According to DFT (r2SCAN), Cs2NaInBi2 in No. 72 has a volume of 41.9 Å³/atom.
At the DFT (r2SCAN) level, TiNiSi in P-62m shows a volume of 12.9 Å³/atom. As measured, TiNiSi (Pnma) has a volume of 13.19 Å³/atom (diffraction).